Calculated properties

We ran DFT (r2SCAN) on CGe3Si3Sn (010) (space group Cm) (slab thickness = 11.4 Å) (remark: doubtful: it includes the strain energy of another functional's geometry) and found that its surface energy is 1.28 J/m2.
We ran DFT (PBEsol) on the (010) surface of HfSnO4 (space group Cmmm) (6.9 Å film) and found that its electron affinity is 5.03 eV.
We ran r2SCAN+rVV10 on a sheet of GeAsSe (space group Pnna) (1 layer) (remark: doubtful: it includes the strain energy of another functional's geometry) and found that its formation energy is -0.12 eV/atom.
We ran CHGNet 0.3.0 (machine-learned potential) on hexagonal MoP and found that its volume is 14.6 Å³/atom. In the lab, it shows a volume of 14.35 Å³/atom (diffraction).
When ScInGa2N4 (space group P1) is calculated with SCAN (remark: doubtful: it includes the strain energy of another functional's geometry), the energy of mixing from InGaN2 and ScGaN2 in the Cm structure is 4.010 meV/atom.
We ran PBE+rVV10L on B2NP (space group P3m1) and found that its theoretical band gap is 0.38 eV.
When a 2D sheet of PtSSe (space group P21/m) (2 layers thick) is calculated with PBE+D3(BJ), the ionization potential is 5.12 eV.
When Br3CuRb (010) (space group Pbcn) (slab thickness = 18.3 Å) is calculated with DFT (r2SCAN) (remark: not the ground state), the electron affinity is 4.86 eV.
We ran r2SCAN+rVV10 on a neutral silicon antisite on the iridium site in Ir2Si2Y (space group I4/mmm) (25-atom supercell) and found that its density of states within about 0.4 eV of the Fermi level is 0.321 states/eV per atom.
We ran DFT (PBEsol) on the neutral tantalum vacancy in IrNbTa2 (space group Fm-3m) (32-atom supercell, referenced to the pure elements) and found that its formation energy is 3.44 eV.
When AlInO3 (100) (space group C2/m) (slab thickness = 19.2 Å) is calculated with DFT (PBE), the mean distance to the nearest neighbour is 1.860 Å, the distance between the film's outermost nuclei is 17.01 Å and the shortest distance between two atoms is 1.763 Å.
When TiGeN2O (space group Cc) is calculated with DFT (PBE), the formation energy is -1.14 eV/atom.
When Al3Lu (space group P63/mmc) is calculated with DFT (PBEsol), the density of states within about 0.2 eV of the Fermi level is 0.420 states/eV per atom.
We ran CHGNet 0.3.0 (machine-learned potential) on CoLi2O4Ti (010) (space group C2/m) (slab thickness = 7.4 Å) and found that its surface energy is 0.82 J/m2.
We ran DFT (PBEsol) on a neutral hydrogen interstitial defect in Li5O5Sb (space group C2/m) (44-atom supercell) and found that its largest shift of a host atom is 0.317 Å.
When In4AlGaN6 (space group Cm) is calculated with r2SCAN+D3(BJ)-ATM, the theoretical band gap is 0.82 eV.